DFT results

Cs₄AuCuAs₂ (C2/m), uniaxial strain ∥ [100]: +1.5%; r2SCAN (remark: doubtful); static dielectric constant: 12.3
LiNb₃O₈ (C2/c); HSE06; calculated Eg: 4.37 eV [experiment: LiNb3O8 (P21/c): band gap 3.76 eV (powder, diffuse reflectance)]
Ni₂ZrGe₂ (I4/mmm); r2SCAN; E_form: -0.58 eV atom⁻¹
Fr₂MnI₂Cl₄ (I4/mmm), +1% equibiaxial strain in (001); r2SCAN; εzz (z normal to the (001) plane): -3.496 %
MgCdO2 (R-3m); PBEsol+D3(BJ); wavenumber of the lowest-lying optical phonon at the Brillouin zone centre (negative if imaginary): 165.1 1/cm; direction-averaged optical dielectric constant: 4.637; isotropically averaged refractive index n(λ → ∞): 2.153; optical birefringence (extraordinary minus ordinary): 0.049
BeHg₂Zn₂Se₅ (I4̄m2), uniaxial strain ∥ [100]: +2.4%; N12-SX; calculated Eg: 1.32 eV
β-GaN; GFN1-xTB (tight binding); total energy per atom referenced to the wurtzite (B4) structure: -10.86 meV atom⁻¹
Ta₂MoO₈ (Cmm2); r2SCAN; mean atomic volume: 13.8 Å^3/atom
ordered Hf₂Zr₀.₅Ti₀.₅N₂ (P2/m); r2SCAN; E_form: -1.58 eV atom⁻¹
Ba₂CaRuO₆ (I4/m); HSE06 (remark: not the ground state); mean atomic volume: 14.4 Å^3/atom
MoSiGe (P3212), +1.5% biaxial strain in the (0001) plane; rev-vdW-DF2; mean atomic volume: 14.9 Å^3/atom
ordered AlOI₀.₇₅Br₀.₂₅ (Cm); rVV10; electron effective mass m*: 0.25 m_0
ordered W₁.₅Mo₁.₅Sn₀.₅Ge₀.₅ (R3); mBEEF (remark: doubtful: it includes the strain energy of another functional's geometry); E_form: 0.10 eV atom⁻¹
orthorhombic PtGe; PET-OMAD-S (machine-learned potential); mean atomic volume: 16.1 Å^3/atom [experiment: volume 16.14 Å³/atom (diffraction)]
RuWO₅ (Amm2); HISS; DOS near EF (about ±0.2 eV): 0.148 states/eV per atom
anti-CdI2-type Ti2O (P-3m1), -1% uniaxial strain along [1-100]; r2SCAN; average transverse strain: 0.248 %
KLi2SbS4 (I-42m); r2SCAN+D4; mh* (harmonic average over directions): 5.053 m_0
Hf₃PtS₃Se₅ (P3m1); rVV10 (remark: doubtful: the gap is so narrow that the bands may be inverted); electron effective mass m*: 0.57 m_0
BaRuAs (P4/nmm); HSE06; DOS near EF (about ±0.2 eV): 0.489 states/eV per atom
MgGa4As4Se (R3m); PBEsol; electron effective mass m*: 0.04 m_0
antifluorite Mg₂Si, +2% equibiaxial strain in (111); PBEsol+D3(BJ); mean atomic volume: 21.4 Å^3/atom [experiment: unstrained Mg2Si (Fm-3m): volume 21.22 Å³/atom (diffraction)]
AuIn2Sn2Sb (R-3m); r2SCAN+SOC (remark: doubtful); DOS near EF (about ±0.2 eV): 0.380 states/eV per atom
VAsP (C2/m); LDA; mean atomic volume: 14.3 Å^3/atom
CsTlTe (P3m1); SevenNet-0 (machine-learned potential) (remark: doubtful: it relaxed to a cell whose proportions differ from the given one's by over 8%); elastic modulus C44: 6.84 GPa; Poisson's ratio νH in the Hill approximation: 0.379; polycrystalline P-wave velocity: 1.762 km/s; S-wave velocity of the polycrystalline material: 0.779 km/s; θD from the mean sound velocity: 73.02 K